Simulation summary

Q: What does r²SCAN give for rhombohedral As4Ga4HgS (space group R3m)?
A: The volume is 23 Å³/atom.

Task: estimate the r²SCAN result for AgMnAlTe3 (space group Cm) (remark: not the ground state).
Answer: volume 31 Å³/atom

When IrMo (Pmma) is measured, the volume is 14.64 Å³/atom (diffraction).
Q: What does MS2 give for tetragonal IrMo (space group P4/mmm)?
A: The volume is 15 Å³/atom.

Task: estimate the GGA-PBEsol result for tetragonal AgBMgRh2 (space group P4/mmm).
Answer: volume 14 Å³/atom

Q: What does r²SCAN give for hexagonal AuHf4N2Sn (space group P-6m2)?
A: The volume is 16 Å³/atom.

Task: estimate the r2SCAN+SOC result for orthorhombic GaV (space group Cmcm) (+1.5% (001) biaxial strain).
Answer: volume 14 Å³/atom

Task: estimate the r²SCAN result for Sc2GaAlN4 (space group I-4).
Answer: volume 13 Å³/atom

Q: What does optB88-vdW give for tetragonal SSe4Sr5 (space group I4/mmm) (at 1 gigapascals)?
A: The volume is 30 Å³/atom.

Task: estimate the MACE-MPA-0 (machine-learned potential) result for Hg2PCl2 (space group C2/m).
Answer: volume 26 Å³/atom

Q: What does WC give for cubic Hf3NTa (space group Pm-3m)?
A: The volume is 17 Å³/atom.

Q: What does TM give for CuY2S3 (space group P-3m1)?
A: The volume is 19 Å³/atom.

Task: estimate the HSE06 result for tetragonal LaMgPdSi2 (space group I-4m2).
Answer: volume 19 Å³/atom

Q: What does HSE06 give for Mo3B4 (space group Immm)?
A: The volume is 9 Å³/atom.

Task: estimate the PET-MAD-S 1.6 (machine-learned potential) result for CsRb2InBr4 (space group P2/m) (+2.4% uniaxial strain along [010]).
Answer: volume 42 Å³/atom

Q: What does r²SCAN give for monoclinic AlCo6In2Sc3 (space group C2/m)?
A: The volume is 14 Å³/atom.

Q: What does BEEF-vdW give for LiAgAl2Te3Se (space group Cm)?
A: The volume is 29 Å³/atom.